DFT results

With PET-OMAD-S (machine-learned potential), we obtain for CuInTe2 (I-42d) an average volume per atom of 30 Å³/atom. When CuInTe2 (I-42d) is measured, the volume is 29.33 Å³/atom (diffraction). With PET-MAD-S 1.6 (machine-learned potential), we obtain for zinc-blende Si0.5Ge0.5 (strained +2.4% in shear between [001] and [110]) an E_strain of 2.206 meV per atom and a shearing stress (τ) of 1.385 GPa. Calculations on IrNiCuAl3 (P4mm) with MACE-MPA-0 (machine-learned potential) (remark: without LO-TO splitting) yield a maximum zone-center phonon frequency (no LO-TO splitting) of 360 cm⁻¹. Calculations on SrAuZnSi2 (I-4m2) with SevenNet-l3i5 (machine-learned potential) yield an enthalpy of formation of -0.4 eV/atom. With PET-OMAD-S (machine-learned potential), we obtain for ordered Zn0.5Hg0.5Te (P3m1) an enthalpy of formation of -0.2 eV/atom. Calculations on Mo2CuNi (Pmm2) with PET-OMat-S (machine-learned potential) (remark: without LO-TO splitting) yield a maximum zone-center phonon frequency (no LO-TO splitting) of 264 cm⁻¹. Calculations on NbFeCoSi (F-43m) with BEEF-vdW yield a lowest q = 0 optical phonon frequency ν_opt (minus sign if imaginary) of 209.4 cm⁻¹. Calculations on PdNi2Al (P4/mmm) (at 2.5 GPa) with r²SCAN yield a magnetic moment per atom of 0.2 μB per atom. Calculations on NaAlTe2 (P-4m2) with PET-MAD-S 1.6 (machine-learned potential) yield an average volume per atom of 34 Å³/atom. With r²SCAN, we obtain for YTiWIr2 (I-4m2) a c-axis resistivity–mean free path product of 17.31 10⁻¹⁶ Ω m². Calculations on Ta3Rh (Pm-3n) with LAK yield a density of states N(E) averaged over approximately EF ± 0.2 eV of 0.392 states/eV per atom. Calculations on YCd2SbO6 (R3) (strained +2.25% in shear between [0001] and [11-20]) with PBEsol yield an E_strain of 1.463 meV per atom and a shearing stress (τ) of 1.594 GPa.